Benchmark for C3H5ClCu2N4S (C2/c)

Volume. Calculations give 11.85 Å³/atom with r2SCAN+rVV10. In the lab it is 12.43 Å³/atom (296 K, diffraction).